First-principles data

formula & symmetry & system & method & remark & theoretical bandgap [eV] & experimental value \\
\hline
MAX-phase GaTa$_2$C & - & at 4 GPa & PBEsol & - & 0.00 & - \\
cubic AlPt$_3$ & - & - & MN12-SX & - & 0.00 & - \\
MnCo3Pd & Imm2 & -2.4% biaxial strain in the (010) plane & HSE06 & - & 0.00 & - \\
Pt$_2$SnHfSe$_8$ & No. 10 & +1.5% biaxial strain in the (001) plane & HSE06 & - & 0.65 & - \\
AuV$_2$ & No. 12 & +1% biaxial strain in the (100) plane, other dimensions held & HSE06 & - & 0.00 & - \\
AlPd$_2$Y & No. 194 & +2% biaxial strain in the (0001) plane & HSE06 & - & 0.00 & - \\
iron diboride (FeB$_2$) & No. 191 & on the lattice of AlB2 & PBEsol+DMFT & - & 0.00 & - \\
Sr2GeO4 & P21/c & - & HSE06 & - & 5.50 & - \\
AlHg$_2$CuSe$_4$ & No. 8 & +2% uniaxial strain along [001] & M06-HF & - & 5.71 & - \\
MgAs$_2$O$_6$ & No. 162 & - & PBEsol+D3(BJ) & - & 3.42 & - \\
IF5 & Cmc21 & at 2 GPa & GW (G0W0@r2SCAN) & - & 8.34 & - \\
In3Ga2AlP6 & Pm & +6.75% shear strain between [010] and [100] & WC+SOC & - & 0.82 & - \\
Pt$_3$Fe$_2$Mn$_5$ & No. 123 & - & WC & - & 0.00 & - \\
AgScBaSe$_3$ & No. 11 & +1.6% biaxial strain in the (001) plane & SCAN0 & - & 2.47 & - \\
BiAgNa$_2$S$_4$ & No. 85 & P-4 order with 33% unlike pairs & PBE0 & doubtful & 0.97 & - \\
C$_{18}$H$_{10}$Cl$_2$O$_2$S$_2$ & No. 2 & at 0.5 GPa & evGW0@PBEsol & - & 3.00 & C18H10Cl2O2S2 (P-1) at ambient pressure: optical gap 2.08 eV (295 K, optical spectroscopy) \\
Al$_4$Rh$_3$Pt & No. 229 & on the lattice of PtNi3Al4 & r2SCAN & - & 0.00 & - \\
K3GaF6 & I4/m & on the lattice of K3AlF6 & HSE06 & - & 8.50 & - \\
NiKO$_6$I & No. 149 & +2.4% uniaxial strain along [0001] & vdW-DF-C09 & - & 1.21 & - \\
BaCaSr2Zn2Bi4 & Cm & +1.5% biaxial strain in the (001) plane & HSE06 & - & 0.26 & - \\
AuCaSb & No. 186 & +2.4% biaxial strain in the (10-10) plane, other dimensions held & HSE06 & - & 0.00 & - \\
Ge$_3$Si$_3$C$_2$ & No. 25 & - & HSE06 & - & 0.46 & - \\
Hf3VS2Se6 & P3m1 & - & HSE06+D3(BJ) & doubtful & 0.26 & - \\
CdAg$_2$SiS$_2$Se$_2$ & No. 5 & - & B3LYP & - & 2.03 & - \\
In6WO12 & R-3 & +2.4% biaxial strain in the (10-10) plane, other dimensions held & DD-RSH-CAM & - & 3.87 & - \\
InSc$_5$N$_6$ & No. 123 & -3% biaxial strain in the (001) plane, other dimensions held & r2SCAN & - & 0.44 & - \\
Al$_4$CdAs$_2$P$_2$S & No. 6 & +0.75% biaxial strain in the (001) plane & HSE06 & - & 2.19 & - \\
Pt$_7$W & No. 225 & - & BEEF-vdW & - & 0.00 & - \\
copper cadmium tin selenide (Cu$_2$CdSnSe$_4$) & No. 42 & - & HSE06 & - & 0.63 & Cu2CdSnSe4 (tetragonal, I-42m): band gap 0.96 eV \\
tetragonal Nb$_5$Ge$_3$ & - & at 15 GPa & PBEsol & - & 0.00 & Nb5Ge3 (I4/mcm) at ambient pressure: band gap 0 eV (a metal, no gap) \\
In$_3$As$_2$Sb & No. 164 & +2.4% uniaxial strain along [0001], other dimensions held & MS-B86bl & - & 0.00 & - \\
ZnBePbSe$_3$ & No. 156 & - & B3LYP & - & 1.25 & - \\